{"formula": "Ba2La(CO3)3F", "sg": "P2_1/m, No. 11", "xc": "DFT (r2SCAN)", "ω_max [cm⁻¹]": 1552, "frequency of the highest longitudinal optical (LO) mode at the Γ point [cm⁻¹]": 1552, "mean vibrational frequency [cm⁻¹]": 498, "first-moment Debye temperature [K]": 956, "largest frequency gap in the phonon band structure [cm⁻¹]": 344, "ZPVE [meV atom⁻¹]": 92.6}
{"formula": "Zn3O(SO4)2 (zinc oxysulphate)", "sg": "Cmcm, No. 63", "case": "n-type carriers", "xc": "r2SCAN+SOC", "Seebeck coefficient at 600 K and a carrier concentration of 1e+18 cm⁻³ [uV/K]": -482, "Seebeck coefficient at 600 K and a carrier concentration of 1e+19 cm⁻³ [uV/K]": -286, "Seebeck coefficient at 600 K and a carrier concentration of 1e+20 cm⁻³ [uV/K]": -116}
{"formula": "Li2O (dilithium oxide)", "sg": "P4_2/mnm, No. 136", "xc": "hybrid DFT (HSE06)", "high-frequency dielectric constant ε_∞": 2.71, "refr. index": 1.65, "birefringence": 0.107, "reflectance in the transparent region below the gap": 0.060, "electronic polarizability α_e [Å³ per formula unit]": 2.42, "measured": "Li2O (Fm-3m): electronic permittivity 2.68 (infrared reflectivity), refractive index 1.644 (at 589.3 nm, 293 K)"}
{"formula": "Cu2ZnSnS4 (copper zinc tin sulphide)", "sg": "P-42c, No. 112", "xc": "DFT (r2SCAN)", "elastic constant C11 [GPa]": 103, "elastic constant C12 [GPa]": 64.4, "elastic constant C13 [GPa]": 64.8, "elastic constant C33 [GPa]": 104, "elastic constant C44 [GPa]": 45.2, "elastic constant C66 [GPa]": 44.4}
{"formula": "calcium silver indium fluoride CaAgInF6", "sg": "P4_2nm, No. 102", "xc": "DFT (r2SCAN)", "peak center of the strongest Raman line [cm⁻¹]": 508, "area percentage of the strongest Raman peak": 33, "differential Raman cross section per unit volume of the strongest line [×10⁻⁹ per cm per sr]": 21, "spectrally integrated Raman efficiency (all bands) [×10⁻⁹ per cm per sr]": 63, "average electronic dielectric constant": 2.29}
{"formula": "NaHoNiWO6", "sg": "P21", "xc": "r2SCAN+U", "√⟨u²⟩ per Cartesian component for Na at 0 K [Å]": 0.064, "√⟨u²⟩ per Cartesian component for Ho at 0 K [Å]": 0.030, "√⟨u²⟩ per Cartesian component for Ni at 0 K [Å]": 0.038, "√⟨u²⟩ per Cartesian component for W at 0 K [Å]": 0.026, "√⟨u²⟩ per Cartesian component for O at 0 K [Å]": 0.054}
{"formula": "CoAsS (cobalt arsenide sulfide)", "sg": "P2_13, No. 198", "case": "T/K = 300", "xc": "DFT (r2SCAN)", "median mean free path of heat-carrying phonons [nm]": 94, "v_median of heat-carrying phonons [km s⁻¹]": 3.7, "median relaxation time of heat-carrying phonons [ps]": 24}
{"formula": "ruthenium iridium oxide Ru7IrO16", "sg": "Immm, No. 71", "case": "T/K = 300", "xc": "DFT (r2SCAN)", "lattice thermal conductivity κ_L in the a direction [W/m-K]": 44, "κ_ph ∥ b [W/m-K]": 46, "lattice thermal conductivity κ_l in the c direction [W/m-K]": 56}